Simulation summary

Task: estimate the MACE-MPA-0 (machine-learned potential) result for B<sub>4</sub>N<sub>2</sub>PAs (Cm, No. 8).
Answer: bulk modulus 198 GPa

Task: estimate the PBEsol+SOC result for YAg<sub>3</sub>Sb<sub>2</sub> (P-3m1, No. 164).
Answer: calculated band gap 0.0 eV

Task: estimate the DFT-HSE06 result for IrNi<sub>5</sub> (P-62m, No. 189) (under biaxial strain of +1.5% in the (0001) plane).
Answer: calculated band gap 0.0 eV

Experimentally, unstrained MoB2 (P6/mmm) has a volume of 8.27 Å³/atom (diffraction).
Task: estimate the r²SCAN-L result for α-MoB<sub>2</sub> (P6/mmm, No. 191) (under biaxial strain of +1.5% in the (11-20) plane).
Answer: volume 9 Å³ per atom